First-principles data

DFT-HSE06 predicts that the intermetallic Ti4AuIn3(110) surface (space group P4/mmm) (10.4-Å-thick slab) has a calculated energy band gap of 0.00 eV.

In experiments on bulk CsCuBr3 (orthorhombic, face-sharing octahedral dimers, C2221), the band gap is 1.8 eV (powder, 300 K, diffuse reflectance UV-Vis). DFT-r2SCAN gives the (100) face of cesium tribromocuprate(II) (CsCuBr3) (space group I4/mmm) (11.0-Å-thick slab) a calculated energy band gap of 0.00 eV.